Sb3Se4 in C2/m, sheet, 2 layers by rev-vdW-DF2 -> calculated energy gap 0.00 eV
β-CuCNS in P63mc, rhodium substituting for copper, 1 of 8 replaced by r2SCAN+rVV10 -> substitutional energy 1.86 eV
tetragonal AuNi in P4/nmm, (100) surface plane, film thickness 11.3 Å by hybrid DFT (HSE06) (remark: doubtful: it includes the strain energy of another functional's geometry) -> surface energy γ 0.94 J m⁻²
Mg2Zn5CdSe8 in P-42m, middle pair by hybrid DFT (HSE06) -> minimum distance between the two cadmium atoms 5.808 Å
NaMgCuF6 in P312, (11-20) surface, 7.7 Å film by hybrid DFT (HSE06) (remark: doubtful: the run may have ended in a false, metastable or unconverged electronic or spin state) -> maximum local spin moment 1.300 μ_B
Fe2TlS2 in I4/mmm by DFT (r2SCAN) -> lattice parameter a 3.652 Å, cell parameter along the c axis 13.06 Å [observed: a = 3.755, c = 13.35 Å (X-ray diffraction)]
tetragonal Cu2ScO4 in I41/a, neutral oxygen monovacancy, periodic cell with 28 atoms by hybrid DFT (HSE06) -> density of states within about 0.4 eV of the Fermi energy 0.045 states/eV per atom, near-EF spin polarization 16.97 %, net magnetic moment of the simulation cell (spin only) 6 μ_B, maximum local spin moment 0.712 μ_B
tetragonal GaAuSe2 in P42/m, (101) surface plane, film thickness 17.6 Å by DFT (LDA) -> conduction band minimum below the vacuum level 4.18 eV
monoclinic InLuI6 in C2, 2D form, 2-layer slab by PBEsol+D3 -> calculated energy gap 1.48 eV
hexagonal Co6BSi2 in P-62m, neutral silicon monovacancy, periodic cell with 27 atoms by DFT (r2SCAN) -> density of states within about 0.4 eV of the Fermi energy 0.748 states/eV per atom, near-EF spin polarization -59.83 %, net magnetic moment of the simulation cell (spin only) 23.56 μ_B, maximum local spin moment 1.589 μ_B
Ag6SnSb in P-6m2 by PBEsol+D3 -> density of states within about 0.4 eV of the Fermi energy 0.287 states/eV per atom
cubic Fe3As in Pm-3m, (111) surface plane, film thickness 8.3 Å by hybrid DFT (HSE06) -> net magnetization 2.17 μB/atom
trigonal Zn3HgS3Se in P3m1, silver substituting for mercury (next to 4 S), 25% Ag doping by r2SCAN+D3(BJ)-ATM (remark: doubtful: the moment doesn't fit the electron count, so bands are partly filled on this k-mesh) -> net magnetic moment of the simulation cell (spin only) 0.510 μ_B, maximum local spin moment 0.203 μ_B
antiperovskite Co4N, iron substituting for cobalt (12-fold site), 1 of 32 replaced by OFR2 -> density of states within about 0.4 eV of the Fermi energy 0.992 states/eV per atom, near-EF spin polarization -71.42 %, net magnetic moment of the simulation cell (spin only) 51.75 μ_B, maximum local spin moment 3.099 μ_B
monoclinic RhTeBr in C2/m, 2D form, 3-layer slab by DFT (LDA) -> harmonic average of the effective mass of holes over crystal directions 2.434 m_0
hexagonal SnZnLa in P63/mmc, barium substituting for lanthanum (site 1 of 2), 1 of 12 replaced by hybrid DFT (HSE06) -> substitutional energy 0.65 eV
tetragonal Ir2Nb in I41/amd, (001) surface plane, film thickness 12.0 Å by PET-OMat-S (machine-learned potential) -> surface energy γ 2.81 J m⁻²
Sc3ZnO in P63/m, C substituting for O, 1 in 6 by SOGGA11 -> density of states within about 0.4 eV of the Fermi energy 0.799 states/eV per atom
gamma-Rh2SrAs2, (101) surface plane, film thickness 19.1 Å by OFR2 -> work function φ 4.20 eV
davemaoite (CaSiO3) in Pm-3m, niobium substituting for calcium, 1 of 8 replaced by DFT (r2SCAN) -> net magnetic moment of the simulation cell (spin only) 3 μ_B, maximum local spin moment 2.198 μ_B
orthorhombic Al2In3As4Sb in Imm2, (010) surface plane, film thickness 4.3 Å by DFT (PBEsol) -> IP 4.81 eV
cubic PtO2 in Pa-3, (001) surface plane, film thickness 12.3 Å by DFT (r2SCAN) -> surface energy γ 1.79 J m⁻²
HfSeTe, neutral Se vacancy (site 2 of 3) in a sheet, 27-atom cell, from the pure elements by PET-OMat-S+D3(BJ) (machine-learned potential) -> defect formation enthalpy ΔHf 3.33 eV
Sr2Au3Ga in Pmm2, neutral Au vacancy (next to 3 Au), 24-atom cell by r2SCAN+SOC -> density of states within about 0.4 eV of the Fermi energy 0.492 states/eV per atom